- RbK3Tl4Cl8 (R-3m): HSE calculated band-gap energy 4.5 eV
- NaTl3Np2Te6 (C2/m): HSE calculated band-gap energy 1.1 eV
- Co1 Cu1 Pt4 (P4/mmm, No. 123): HSE calculated band-gap energy 0.0 eV
- barium tetraborate (BaB4O7) (Pmn21, No. 31): HSE calculated band-gap energy 8.7 eV
- Br8 Cs2 Hg3 (Cm, No. 8): r2SCAN+rVV10 calculated band-gap energy 2.4 eV
- K2NpPuS4 (P2/m): r2SCAN+rVV10 calculated band-gap energy 0.3 eV
- C2H2BF3IN (P21/c, No. 14): HSE calculated band-gap energy 4.0 eV
- Cr1 Ge1 La1 O5 (Pbam, No. 55): HSE calculated band-gap energy 4.2 eV
- K2B12F12·4H2O (P-1, No. 2): HSE calculated band-gap energy 4.0 eV
- Ge1 Li1 Os1 Ta1 (F-43m, No. 216): HSE calculated band-gap energy 1.2 eV
- C6H13N3O2S (P-1, No. 2): HSE calculated band-gap energy 5.5 eV
- ilmenite-type silver antimonate: HSE calculated band-gap energy 1.8 eV; vs experiment: band gap = 2.5 eV (ilmenite, ceramic, 300 K, spectroscopic ellipsometry)
- Ba3 Ce2 F2 O5 (I4/mmm, No. 139): r2SCAN+U calculated band-gap energy 0.2 eV
- Au2 Bi5 Sr4 (P2/m, No. 10): r2SCAN+rVV10 calculated band-gap energy 0.0 eV
- CsGdSeS (P-6m2): HSE calculated band-gap energy 2.8 eV
- Ba1 Mo2 O8 Rb2 (R-3m, No. 166): GW (G0W0 from r2SCAN) calculated band-gap energy 7.4 eV; vs experiment: optical gap = 4.4 eV (UV/Vis-NIR absorption edge)